DFT results

At the PBE level, Ta2MoB6 (R-3m) shows a mean atomic volume of 9.1 Å3/atom.
According to vdW-DF-cx, KLiTe (P4/nmm, no. 129) has a mean atomic volume of 29.8 Å3/atom. Measurements on KLiTe (P4/nmm) find a volume of 30.12 Å³/atom (diffraction).